Computed values

## zinc-blende SiGe (F-43m)
PW91 results
V/N: 21.9 A^3/atom

## Ru3Ta (Pm-3m), +0.5% [110] uniaxial strain
r²SCAN results
V/N: 14.6 A^3/atom

## CSi3 (R-3m)
GFN1-xTB (tight binding) results
V/N: 17.2 A^3/atom

## Ti2HfSi3 (Cmmm), P = 8 GPa
r²SCAN results
V/N: 14.6 A^3/atom

## hexagonal WSi2 (P6222)
MACE-MPA-0 (machine-learned potential) results
V/N: 13.4 A^3/atom
lab value: WSi2 (I4/mmm): volume 13.48 Å³/atom (diffraction)

## AlLuO3 (R3m), -3% isotropic strain within the (0001) plane
GGA-PBE results
V/N: 11.3 A^3/atom

## PtPd2NiSi4 (Pm), -0.75% biaxial strain in the (001) plane
MACE-MPA-0 (machine-learned potential) results
V/N: 14.1 A^3/atom

## W3TaGeSi7 (Cm)
PET-OMAD-S (machine-learned potential) results
V/N: 13.8 A^3/atom

## Co3RuSi8 (R-3m), +2.4% isotropic strain within the (0001) plane
GFN1-xTB (tight binding) results
V/N: 14.6 A^3/atom

## InScAl2N4 (P2/m)
r²SCAN results
V/N: 10.1 A^3/atom

## CaGa2P2 (P63/mmc), +0.8% biaxial strain in the (0001) plane
CHGNet 0.3.0 (machine-learned potential) results
V/N: 21.3 A^3/atom

## Ga3P2As (P3m1), at 2 GPa
GGA-PBEsol results
V/N: 20.4 A^3/atom

## Mg2AsBr (R-3m), +1% isotropic strain within the (10-10) plane
PET-OMAD-S (machine-learned potential) results
V/N: 22.7 A^3/atom

## ZnCdSSe (P3m1)
GGA-PBE results
V/N: 24.6 A^3/atom

## BiPSe4 (Cm)
GGA-PBE results
V/N: 33.5 A^3/atom

## WSnO5 (Cc), P = 2 GPa
GGA-PBEsol results
V/N: 11.8 A^3/atom

## CSi2 (Cm)
PET-MAD-S 1.6 (machine-learned potential) results
V/N: 13.3 A^3/atom

## Hg2SeTe (P3m1), -2.4% uniaxial strain along [11-20]
GGA-PBEsol results
V/N: 31.6 A^3/atom

## SnMg2SiN4 (I-4)
LDA results
V/N: 11.9 A^3/atom

## α-ThSi2-type SrSi2, -1.5% isotropic strain within the (110) plane
GGA-PBE results
V/N: 22.5 A^3/atom
lab value: unstrained SrSi2 (I41/amd): volume 22.63 Å³/atom (diffraction)

## wurtzite ZnTe (P63mc)
PET-MAD-S 1.6+D3(BJ) (machine-learned potential) results
V/N: 28.0 A^3/atom
lab value: volume 27.59 Å³/atom (diffraction)

## Ti3SrBa2O9 (P4/mmm), -4.5% [100] uniaxial strain
rigid-ion Morse (force field) results
V/N: 12.4 A^3/atom

## ordered CdS0.5Te0.5 (P-4m2)
LDA results
V/N: 27.7 A^3/atom

## Zn5Ni3O8 (P3m1)
PBE+U results
V/N: 12.3 A^3/atom

## NaAs (P4/mmm)
SevenNet-l3i5 (machine-learned potential) results
V/N: 20.5 A^3/atom

## Sn2Si3 (Cm), +2% biaxial strain in the (001) plane
PET-OMat-S (machine-learned potential) results
V/N: 26.6 A^3/atom

## SnIn2S2Te2 (I-4m2)
GGA-PBE results
V/N: 28.3 A^3/atom

## hexagonal MoP, -1.6% [0001] uniaxial strain
LDA results
V/N: 13.9 A^3/atom
lab value: unstrained MoP (P-6m2): volume 14.35 Å³/atom (diffraction)

## ordered AlSb0.75P0.25 (P-43m)
PET-OMat-S+D3(BJ) (machine-learned potential) results
V/N: 26.6 A^3/atom

## VBiTe4 (P-6m2)
LDA results
V/N: 27.4 A^3/atom

## Hf3ZrCN3 (Pmm2), -2% biaxial strain in the (001) plane
GGA-PBEsol results
V/N: 11.4 A^3/atom

## cubic SrF2 (Fm-3m), +1% biaxial strain in the (110) plane
PBE+D3(BJ)+SOC results
V/N: 16.4 A^3/atom
lab value: unstrained SrF2 (Fm-3m): volume 16.26 Å³/atom (diffraction)